Computed values

Within r2SCAN+SOC, the (100) face of CaIrB (space group C2/m) (10.5 Å film) is found to have a vacuum work function of 4.1 eV. Within DFT-HSE06, a neutral vacancy on the Ir sublattice in Ir₂ZnAl (space group P4/mmm) (32-atom cell, from the pure elements) (remark: doubtful: it includes the strain energy of another functional's geometry) is found to have a formation energy E_f of 2.2 eV. A neutral Cd vacancy (site 2 of 5) in Cd5ZnS3Se3 (space group Cm) (24-atom cell) was studied in vdW-DF2 (remark: doubtful), where its net magnetic moment of the simulation cell (spin only) equals 0.348 μ_B and its highest spin moment of any atom equals 0.077 μ_B. Within DFT-PBEsol, Mg₃Zn₃S₅Se (space group Cm) is found to have a heat of formation of -1.1 eV per atom. The (110) face of LaCN₂F (space group P2₁/m) (9.4 Å film) was studied in HISS, where its CBM depth below vacuum equals 1.6 eV. A film with its surfaces parallel to the (0001) planes of CrAl₃ (about 9 Å thick, with In for the outermost Al) was studied in HSE12s, where its density of states N(E) averaged over approximately EF ± 0.2 eV equals 0.266 states/eV per atom, its degree of spin polarisation around EF equals -67.37 % and its highest spin moment of any atom equals 3.847 μ_B. LaSF (space group P6₃/mmc) was studied in DD-r2SCANH, where its calculated largest energy gap near the Fermi level equals 3.318 eV and its calculated HOMO-LUMO energy gap ΔEHL equals 3.318 eV. Experimentally, LaSF (P4/nmm) has a band gap of 2.8 eV (optical absorption edge). Within DFT-r2SCAN, a neutral B interstitial in Nb5Si4 (space group P63/mcm) (36-atom cell, Nb-rich) is found to have a formation energy E_f of 2.1 eV. A neutral interstitial H atom in CaRh₃Ga₂ (space group P6/mmm) (36-atom cell, from the pure elements) was studied in DFT-HSE06 (remark: doubtful: it includes the strain energy of another functional's geometry), where its formation energy E_f equals -0.6 eV. Within DFT-PBEsol, a film with its surfaces parallel to the (110) planes of Rh₅Ni (about 8 Å thick ({100} on the underlying cubic axes), with Co for the outermost Ni) is found to have a net spin moment of 0.3 μB per atom. The (110) face of NaAgC₂ (space group P4/mmm) (13.1 Å film) was studied in DFT-HSE06, where its mean distance to the closest neighbouring atom equals 1.809 Å, its distance between the top and bottom atomic planes of the slab equals 10.90 Å and its shortest interatomic contact equals 1.237 Å. A Bi-on-Ge substitution (site 2 of 7) in Ge₇SSe₃Te₃ (space group Cm) (1 in 28) was studied in PET-MAD-S 1.6 (machine-learned potential), where its substitutional energy equals 0.1 eV. Within WC, SrCaLa₂Ag₂Te₆ (space group Pm) (remark: doubtful: it includes the strain energy of another functional's geometry) is found to have a heat of formation of -1.2 eV per atom. The (001) face of Ti₃Rh₂Pt₂ (space group C2/m) (18.8 Å film) was studied in DFT-HSE06, where its calculated E_gap equals 0.0 eV. Within DFT-r2SCAN, Cu₁₂Al₃Ge (space group Im-3m) is found to have a density of 7.838 g cm⁻³, a mean distance to the closest neighbouring atom of 2.572 Å, a lattice parameter a of 7.295 Å, a mean interatomic distance between germanium and its 12 nearest neighbouring atoms of 2.587 Å and a mean interatomic distance between aluminum and its 12 nearest neighbouring atoms of 2.576 Å. The (101) face of Pt₄NiAg (space group P4/mmm) (10.7 Å film) was studied in r2SCAN+rVV10, where its density of states N(E) averaged over approximately EF ± 0.2 eV equals 0.753 states/eV per atom, its degree of spin polarisation around EF equals -14.54 % and its highest spin moment of any atom equals 1.248 μ_B. Within DFT-PBEsol, Ba₂CuGa₃Al₄ (space group C222) is found to have a density of states N(E) averaged over approximately EF ± 0.4 eV of 0.364 states/eV per atom. A (100) film of TiRhSi (about 12 Å thick, with Hf for the outermost Ti) was studied in DFT-PBEsol, where its mean distance to the closest neighbouring atom equals 2.441 Å, its thickness d from the bottommost to the topmost atom equals 11.66 Å and its distance from a substituent to the closest unsubstituted atom of the slab equals 2.642 Å. Ta2WMoC4 (space group P3m1) was studied in mTASK, where its density of states N(E) averaged over approximately EF ± 0.4 eV equals 0.424 states/eV per atom. Within DFT-r2SCAN, NaLi₃C₂O₆ (space group P-3m1) is found to have a heat of formation of -1.8 eV per atom. Within DFT-r2SCAN, the (101) face of LaAgF₄ (space group P4/mmm) (13.2 Å film) is found to have an ionization potential (IP) of 6.3 eV. Within WC, the (110) face of MnCo₃Al₄ (space group P4/mmm) (8.0 Å film) (remark: doubtful: it includes the strain energy of another functional's geometry) is found to have a surface energy γ of 2.4 J m⁻². HCoOCl (space group P6₃mc) was studied in HISS, where its net spin moment equals 0.8 μB per atom. TiMo₂Ga₂ (space group P4/mbm) was studied in r2SCAN+SOC, where its density of states N(E) averaged over approximately EF ± 0.2 eV equals 0.345 states/eV per atom.